Calculated properties

Compound & Symmetry & Case & Functional & Remark & Result & experiment \\
\hline
H1 Se1 Tl1 & No. 2 & - & DFT (LDA) & doubtful: it relaxed to a cell whose proportions differ from the given one's by over 8% & orientationally averaged effective hole mass (harmonic average) 0.861 m_e; Voigt–Reuss–Hill shear modulus 10.76 GPa; Hill-averaged Young's modulus 26.54 GPa; Poisson's ratio from the Hill-averaged bulk and shear moduli 0.233 & - \\
Li$_6$YLuAs$_4$ (lithium yttrium lutetium arsenide) & No. 12 & biaxial ε$_∥$ = +2%, (100) plane & DFT-HSE06 & - & cell parameter a 15.27 angstrom; unit-cell edge length b 4.281 angstrom; unit cell dimension c 7.413 angstrom; density 4.742 g/cm³; average nearest-neighbour interatomic distance 2.643 angstrom; smallest first-neighbour distance of arsenic 2.551 angstrom & - \\
intermetallic TaV$_2$ & No. 63 & - & SG4 & - & volume 14.7 Å³ per atom & TaV2 (Fd-3m): volume 15.29 Å³/atom (diffraction) \\
TiAu4Zn3 & P4/mmm & - & N12 & - & ΔE$_f$ -0.25 eV atom⁻¹ & - \\
ZrGeO4 & I41/a & -0.8% biaxial strain in the (100) plane & rigid-ion Morse (force field) & - & strain energy E$_s$ 1.950 meV per atom; ⟨σ$_∥$⟩ (tension positive) -3.771 GPa & - \\
TiZr2N3 & P63/mmc & - & TM & - & electronic DOS in a window of about ±0.4 eV centered on the Fermi energy 0.491 states/eV per atom & - \\
C15 LaCo$_2$ & - & - & DFT-PBEsol & without LO-TO splitting & top zone-centre optical mode 222 cm^-1 & - \\
K$_2$AlH$_5$ (potassium aluminum hydride) & No. 123 & - & DFT-HSE06 & - & min. optical phonon freq. at Γ (imag. as negative) 97.70 cm^-1 & - \\
D022 TaAl$_3$ & - & biaxial ε$_∥$ = +2%, (001) plane & DFT-r2SCAN & without LO-TO splitting & top zone-centre optical mode 340 cm^-1 & - \\
Ag3 O4 Sb1 & No. 218 & -2% [110] uniaxial strain & PET-OMat-S (machine-learned potential) & without LO-TO splitting & top zone-centre optical mode 645 cm^-1 & - \\
ZrSe$_2$ (zirconium selenide) & No. 166 & biaxial ε$_∥$ = -1.5%, (0001) plane & HSE06+D3 & - & volume 26.1 Å³ per atom & - \\
PbSnS$_2$ (lead tin sulfide) & No. 59 & constrained to the PbSnSe$_2$ lattice & DFT-HSE06 & - & computed E$_g$^dir 0.864 eV & - \\
Cd1 Li1 Na1 Sn1 Te4 & No. 82 & - & PET-MAD-S 1.6+D3(BJ) (machine-learned potential) & - & c$_{44}$ 12.25 GPa; ω$_{max}$(Γ) of the simulation cell 319.7 cm^-1; Poisson's ratio from the Hill-averaged bulk and shear moduli 0.366; polycrystalline longitudinal elastic wave velocity v$_l$ 2.750 km s⁻¹; S-wave velocity of the polycrystalline material 1.266 km s⁻¹; Debye temperature from elastic constants 130.3 K & - \\
Ca$_2$MgS$_3$ (calcium magnesium sulfide) & No. 9 & - & vdW-DF-cx & - & computed E$_g$^dir 3.654 eV & - \\
intermetallic VTi$_3$ & No. 225 & - & vdW-DF2 & doubtful & volume 17.0 Å³ per atom & - \\
As2 Ba2 Mn3 O2 & No. 119 & - & DFT-r2SCAN & without LO-TO splitting & top zone-centre optical mode 400 cm^-1 & - \\
Cd1 Hg4 S1 Te4 & No. 44 & - & DFT (LDA) & - & min. optical phonon freq. at Γ (imag. as negative) 15.00 cm^-1 & - \\
Ta4CN3 & Cmm2 & - & DFT-PBEsol & - & Debye temperature from elastic constants 587.3 K & - \\
Be1 Se1 Te4 Zn4 & No. 44 & +1.5% (100) biaxial strain, out-of-plane dimension fixed & DFT-PBEsol & - & min. optical phonon freq. at Γ (imag. as negative) 44.48 cm^-1 & - \\
Zr2VMoGa2 & P-4m2 & - & PBEsol+DMFT & - & largest persistent d-electron local moment in the paramagnet 0.256 Bohr magnetons; max. instantaneous d moment 1.866 Bohr magnetons; quasiparticle mass enhancement factor m*/m$_b$ 1.128 & - \\
M'-type GdTaO$_4$ & - & biaxial ε$_∥$ = +1%, (001) plane & r2SCAN0 & - & largest on-site spin moment 6.960 Bohr magnetons; strain energy E$_s$ 2.177 meV per atom; ⟨σ$_∥$⟩ (tension positive) 2.733 GPa & - \\
intermetallic ZrGa$_2$ & No. 191 & [0001], [11$\bar{2}$0] shear strain component = +3% & DFT-HSE06 & - & electronic DOS in a window of about ±0.2 eV centered on the Fermi energy 0.163 states/eV per atom; strain energy E$_s$ 4.205 meV per atom; tangential stress 2.527 GPa & - \\
AgMg$_2$AlS$_4$ (silver magnesium aluminum sulfide) & No. 121 & - & DFT-PBEsol & without LO-TO splitting & top zone-centre optical mode 429 cm^-1 & - \\
Ca1 Ga1 Mg1 O6 Pt1 & No. 146 & - & DFT (LDA) & - & ΔE$_f$ -2.06 eV atom⁻¹ & - \\